MACE-MPA-0 (machine-learned potential) run on IrCo5Ni intermetallic [Cmcm] finished: formation energy = 0.03 eV per atom
PET-OMAD-S (machine-learned potential) run on Ga3AsTe3 [R3m] finished: volume = 26.5 Å3/atom
PET-MAD-S 1.6 (machine-learned potential) run on 2H delafossite InAgO2 finished: volume = 14.7 Å3/atom; vs experiment: InAgO2 (R-3m): volume = 14.63 Å³/atom (diffraction)
HSE06+D3 run on C7H6Cl4N2O2 [Cc], at 4 GPa finished: effective mass of electrons = 3.12 mₑ
rSCAN run on Li2PbGeS3Se [Cc] (remark: doubtful: it includes the strain energy of another functional's geometry) finished: energy relative to the Cm ordering with 50% unlike pairs = 0.553 meV per atom
PET-OMat-S (machine-learned potential) run on Hf4AuC2As [P-6m2] (remark: without LO-TO splitting) finished: highest-frequency Γ mode without LO–TO splitting = 529 1/cm
vdW-DF3-opt1 run on WCu intermetallic [Pmma] finished: volume = 13.6 Å3/atom
BEEF-vdW run on manganese cadmium gallium carbide Mn4CdGaC2 [P-6m2] finished: formation energy = -0.09 eV per atom
MACE-MPA-0 (machine-learned potential) run on CoAu5 intermetallic [P4/mmm], +0.75% (001) biaxial strain finished: energy relative to the unstrained structure = 0.385 meV per atom, mean biaxial stress (tension positive) = 0.469 GPa
r2SCAN run on orthorhombic chromium monoboride, shear strain of +3% between the [001] and [010] directions finished: density of states within about 0.2 eV of the Fermi energy = 0.604 states/eV per atom, Fermi-surface average of vF = 3.613 10⁵ m/s, energy relative to the unstrained structure = 5.569 meV per atom, shearing stress (τ) = 7.212 GPa
HSE06 run on Sr2RuO4 (distrontium ruthenate) [I4/mmm], pressurized to 15 GPa finished: calculated Eg = 0.00 eV
GW (G0W0@PBEsol) run on Sr2OTe [P4/nmm], at 4 GPa finished: threshold energy for strong absorption (10 per micrometer) = 4.130 eV, R(589 nm) = 14.80 %, refractive index n (λ = 589 nm) = 2.251, imaginary refractive index (589 nm) = 0.000, refractive index n (λ = 193 nm) = 2.368, imaginary refractive index (193 nm) = 1.279
r2SCAN run on lead hafnium tin oxide Pb2HfSnO6 [P4/mmm] finished: formation energy = -2.21 eV per atom
HSE06+BSE run on C10H12P2O4 [P-1] finished: exciton binding energy (lowest direct state) = 2.400 eV, energy of the first bright exciton = 3.937 eV
PET-OMAD-S (machine-learned potential) run on Sr4Zn intermetallic [I4/mmm] finished: shear modulus (VRH average) = 10.71 GPa, VRH Young's modulus = 25.99 GPa, elastic stiffness constant C11 = 36.35 GPa, elastic stiffness constant C12 = 2.48 GPa, elastic stiffness constant C13 = 8.55 GPa, elastic stiffness constant C33 = 24.59 GPa
PBEsol run on MoRu5Si4 [P4/mmm] finished: shear modulus (VRH average) = 122.1 GPa, VRH Young's modulus = 320.4 GPa, elastic stiffness constant C11 = 530.9 GPa, elastic stiffness constant C12 = 148.0 GPa, elastic stiffness constant C13 = 178.5 GPa, elastic stiffness constant C33 = 486.2 GPa